Simulation summary

[PBEsol] La2YNi2B2N3 (I4/mmm): DOS within ~0.4 eV of EF = 0.388 states/eV per atom
[SCAN+rVV10] AlB2-type ScB2 (No. 191), point defect Sr(Sc), 1/8 substitution: DOS within ~0.4 eV of EF = 0.283 states/eV per atom
[r2SCAN+D3(BJ)+SOC] intermetallic Pt2CuAl (No. 123), point defect Sc(Cu), 1/8 substitution: DOS within ~0.4 eV of EF = 0.250 states/eV per atom
[r²SCAN] intermetallic La10Co2InSn (No. 139): DOS within ~0.4 eV of EF = 1.109 states/eV per atom
[r²SCAN] C1 N3 Nb8 (No. 164), point defect P(N) (site 2 of 2), 1/12 substitution: DOS within ~0.4 eV of EF = 0.431 states/eV per atom
[r2SCAN+rVV10] intermetallic NiPt (No. 12): DOS within ~0.4 eV of EF = 1.055 states/eV per atom, spin polarization near the Fermi level = -56.20 %, maximum local spin moment = 0.941 Bohr magnetons [expt.: Ni0.5Pt0.5 (alloy, Fm-3m): ordered moment = 0.28 μB (for Ni, magnetic diffuse neutron scattering)]
[LDA] Br2 Cl4 Tl2 W1 (No. 12): DOS within ~0.4 eV of EF = 0.784 states/eV per atom
[PBEsol] C1 Cr1 N1 Nb1 (No. 123), neutral point defect O(i), 32 atoms per supercell: DOS within ~0.4 eV of EF = 0.439 states/eV per atom, cell spin magnetic moment = 0.005 Bohr magnetons, maximum local spin moment = 2.122 Bohr magnetons
[MGGAC] Zr3Zn3N (Fd-3m), Ga substituting for Zn (12-fold site), 1 in 12: DOS within ~0.4 eV of EF = 0.591 states/eV per atom
[r2SCAN+SOC] LuPt2Si2 (P4/nmm), neutral Lu interstitial, 30-atom cell: DOS within ~0.4 eV of EF = 0.323 states/eV per atom
[HSE06] VTa2NbC4 (vanadium tantalum niobium carbide) (No. 160), neutral point defect Va(Nb), 32 atoms per supercell: DOS within ~0.4 eV of EF = 0.262 states/eV per atom
[LDA] PbSi2 (P3m1), neutral Si vacancy (site 6 of 8), 36-atom cell: DOS within ~0.4 eV of EF = 0.238 states/eV per atom
[HSE06] intermetallic Co5Pt7 (No. 8), point defect Fe(Co) (site 4 of 5), 1/15 substitution: DOS within ~0.4 eV of EF = 0.370 states/eV per atom, spin polarization near the Fermi level = -17.66 %, cell spin magnetic moment = 39.84 Bohr magnetons, maximum local spin moment = 3.547 Bohr magnetons
[PBEsol] intermetallic La2YPt2 (No. 127), neutral point defect O(i), 30 atoms per supercell: DOS within ~0.4 eV of EF = 0.872 states/eV per atom
[r2SCAN+D3(BJ)+SOC] intermetallic La9Ga4 (No. 87): DOS within ~0.4 eV of EF = 0.941 states/eV per atom
[vdW-DF-cx] eta-Ti3Cu3O: DOS within ~0.4 eV of EF = 0.899 states/eV per atom
[PBEsol] intermetallic CaPd6Cu6 (No. 12), neutral point defect v(Cu) (site 1 of 2), 26 atoms per supercell (remark: doubtful: the average over energy may be far from the value at the Fermi level itself, and can even change the other way): DOS within ~0.4 eV of EF = 0.489 states/eV per atom
[SOGGA] Cu2ZnAl2 (P2/c): DOS within ~0.4 eV of EF = 0.234 states/eV per atom
[LDA] tetragonal VIr: DOS within ~0.4 eV of EF = 1.100 states/eV per atom
[MS-PBEl] intermetallic Pt3In7 (No. 229), point defect Bi(In) (4-fold site), 1/28 substitution: DOS within ~0.4 eV of EF = 0.249 states/eV per atom
[rev-vdW-DF2] C15 NbCr2 (Fd-3m), Cu substituting for Nb, 1 in 8: DOS within ~0.4 eV of EF = 0.964 states/eV per atom
[PBEsol] CaNi4Sn2 (I4/mcm), Pt substituting for Ni, 1 in 16: DOS within ~0.4 eV of EF = 0.653 states/eV per atom
[HSE06] Nb4O5 (P42/nmc), Ru substituting for Nb, 1 in 16: DOS within ~0.4 eV of EF = 0.141 states/eV per atom
[HSE06] Ca1 Co1 O6 Te1 (No. 149), neutral point defect v(O), 27 atoms per supercell: DOS within ~0.4 eV of EF = 0.000 states/eV per atom, cell spin magnetic moment = 3 Bohr magnetons, maximum local spin moment = 1.691 Bohr magnetons